GW (G0W0 from r²SCAN) gives monoclinic YCuTe2 [P2/m, no. 10] a computed band gap of 0.73 eV. Measurements on YCuTe2 (low-temperature trigonal, P-3m1) find a band gap of 0.6 eV (ceramic).
DFT (PBEsol) predicts that tetragonal Rb2CdF2I2 [I4/mmm, no. 139] has an atomic volume of 28.0 Å^3/atom.
DFT (PBEsol) gives monoclinic ordered K0.5Na0.5InI2 [P2/m, no. 10] a hole effective mass mh* harmonically averaged over directions of 0.762 m_e, a Hill-averaged shear modulus GH of 6.53 GPa, a modulus of elasticity (Hill average) of 17.25 GPa, a VRH Poisson's ratio of 0.320, an isotropic aggregate VP of 2.416 km s⁻¹ and a speed of sound (shear waves, polycrystal) of 1.243 km s⁻¹.
DFT-LDA predicts that Ti6N [P-31m] has an electronic density of states near the Fermi level (within about 0.2 eV) of 0.879 states/eV per atom.
hybrid DFT (HSE06) predicts that trigonal LaSc5N6 [P-3m1, no. 164] has a computed band gap of 0.48 eV.
DFT (r2SCAN) predicts that CsRbNa2Ti2O6 [Amm2] (+2.4% uniaxial strain along [100]) (remark: without LO-TO splitting) has a highest Γ-point phonon frequency of 814 cm^-1.
DFT (r2SCAN) predicts that rhombohedral ScGa2AlO6 [R-3, no. 148] has a conduction-band effective mass of 0.42 m_e.
MS0 predicts that chalcopyrite AGS [I-42d, no. 122] (-3% isotropic strain within the (001) plane) has an elastic strain energy of 7.922 meV/atom and a mean in-plane stress σ∥ (positive = tensile) of -1.961 GPa.
PET-MAD-S 1.6 (machine-learned potential) gives Hg5S2Se2Te [R3m] a B0 of 46 GPa.
DD-RSH-CAM gives monoclinic MgZn2C3N6 [C2/m, no. 12] a computed band gap of 4.97 eV.
SCAN gives tetragonal ordered In0.25Al0.75Sb [P-4m2, no. 115] (cell parameters taken from GaAl3Sb4) a computed band gap of 1.17 eV.
HSE12s gives monoclinic Nb4Co3Ir5 [P2/m, no. 10] (remark: doubtful) an atomic volume of 15.1 Å^3/atom.